Computed values

Within HSE06@PBE, KAgBrI in R3m is found to have a calculated bandgap of 3.24 eV. Within PBEsol, Hf4TiC5 in Immm (+0.8% biaxial strain in the (100) plane) is found to have a calculated bandgap of 0.00 eV. Within PBE0, Ge9Si in R3m (-1% biaxial strain in the (0001) plane) (remark: doubtful: the k-mesh, or the interpolation on it, may be too coarse) is found to have a calculated bandgap of 1.44 eV. Sc2Ge2Te5 in P-3m1 (+3% uniaxial strain along [1-100]) was studied in PBEsol0, where its calculated bandgap equals 1.53 eV. MgZn3S4 in P-43m was studied in HSE06@PBE, where its calculated bandgap equals 3.36 eV. Experimentally, Zn0.75Mg0.25S (alloy, P63mc) has a band gap of 3.95 eV (film, 300 K, optical transmission). InCu7O4 in C2/m (-2% biaxial strain in the (001) plane) was studied in PBEsol, where its calculated bandgap equals 0.18 eV. Hf3TiN4 in Cmmm (-2% biaxial strain in the (100) plane) was studied in LDA, where its calculated bandgap equals 0.00 eV. cubic CsO4Cl (+2.4% biaxial strain in the (001) plane, other dimensions held) was studied in PW91, where its calculated bandgap equals 5.10 eV.